Calculated properties

Compound, Space group, System, Method, Remark, Result, observed
CdI2, -, "Tl substitutional on Cd in a sheet, 1 of 12 replaced", BLYP+D3(BJ), -, electron affinity 5.47 eV, -
trigonal ZnTa2S4, P-3m1, "two-dimensional crystal, layer count 1", DFT (LDA), -, cleavage energy E_cl 0.32 J/m², -
triclinic Se2S7, P1, -, PBEsol+D3, doubtful: it includes the strain energy of another functional's geometry, mixing energy relative to Se and S in the P3121 structure 29.60 meV per atom, -
Li, Im-3m, "neutral Li interstitial, 32-atom cell", DFT (PBE), -, maximum atomic displacement in the host lattice 1.205 Å, -
trigonal AlGa2N3, P3m1, "neutral vacancy on the Al sublattice (site 1 of 2), 36 atoms/cell", DFT (LDA), -, net spin magnetic moment per cell 2.907 Bohr magnetons; largest local magnetic moment (spin contribution) 0.247 Bohr magnetons, -
orthorhombic SnNi3, Pmmn, "(100) slab, 4.2 Å thick film", DFT (PBE), -, D(E) averaged from about 0.2 eV below to about 0.2 eV above E_F 1.494 states/eV per atom, -
tetragonal LaLiSb2, P4/nmm, "(100) slab, 4.3 Å thick film", SevenNet-0 (machine-learned potential), -, surface formation energy 0.63 J/m², -
rhombohedral Sn3Se5S, R3, "two-dimensional crystal, layer count 1", r²SCAN+D3(BJ), doubtful, electron affinity 5.26 eV, -
Cd2Al5, I4/mmm, -, DFT (PBEsol), -, unit-cell edge length a 2.927 Å; cell length c 29.31 Å, -
monoclinic ordered Al1.5Ga0.5O3, Cm, "neutral vacancy on the Al sublattice (site 2 of 3), 30-atom supercell, referenced to the pure elements", DFT (PBE), doubtful: it includes the strain energy of another functional's geometry, defect formation energy 11.80 eV, -
tetragonal CoFeMo4B4, P4/m, -, DFT (PBE), -, D(E) averaged from about 0.4 eV below to about 0.4 eV above E_F 0.631 states/eV per atom; spin polarization near the Fermi level -8.49 %; largest local magnetic moment (spin contribution) 1.888 Bohr magnetons, -
α-InCuSe2, -, -, DFT (r2SCAN), -, average volume per atom 24.6 Å³ per atom, volume 24.24 Å³/atom (diffraction)
Sr4Bi3, I-43d, "neutral Bi vacancy, 28-atom cell", DFT (PBE), -, average displacement of first-nearest-neighbor atoms away from the defect site 0.217 Å; maximum atomic displacement in the host lattice 0.300 Å, -
orthorhombic InSc2N3, Immm, "(010) slab, 4.6 Å thick film", DFT (PBE), -, surface formation energy 0.91 J/m², -
rhombohedral Cs2O, R-3m, "(11-20) slab, 10.7 Å thick film", DFT (LDA), -, ionization energy 2.04 eV, -
SiO2, P1, "B substituting for Si (site 3 of 4), 1 in 8", DFT (PBE), -, computed width of the largest electronic gap close to E_F 5.309 eV; computed electronic gap between occupied and empty levels 0.330 eV, "undoped SiO2 (α-quartz, P3121): band gap 8.9 eV"
tetragonal Al2CuIr, P4/mmm, -, PET-MAD-S 1.6 (machine-learned potential), -, lowest zone-centre optic mode frequency (negative when imaginary) 118.2 cm-1, -
orthorhombic WCoP, Pnma, "(001) slab, 13.4 Å thick film", DFT (r2SCAN), -, E_vac − E_F 4.31 eV, -
In2AlP2As, P3m1, "neutral In vacancy (next to 1 As and 3 P), 24-atom cell, from the pure elements", DFT (r2SCAN), doubtful, defect formation energy 4.31 eV, -
Ni3Te2, P21/m, "(010) surface, 7.5 Å film", DFT (PBE), -, D(E) averaged from about 0.2 eV below to about 0.2 eV above E_F 1.029 states/eV per atom, -
LiBe2PbGe, P4/nmm, -, PET-MAD-S 1.6 (machine-learned potential), without LO-TO splitting, ω_max(Γ) 541 cm-1, -
trigonal Ge2Si, P3m1, "Sb substitutional on Si (site 3 of 4), 1 of 12 replaced", DFT (PBEsol), -, substitution energy E_sub 0.82 eV, -
tetragonal Ga3P2Sb, I-4m2, "neutral Sb-on-P antisite, 30-atom supercell, referenced to the pure elements", PET-OMat-S (machine-learned potential), -, defect formation energy 0.61 eV, -
rhombohedral ZnCuSe2, R3m, -, PET-OMAD-S (machine-learned potential), -, bulk modulus K 69 GPa, -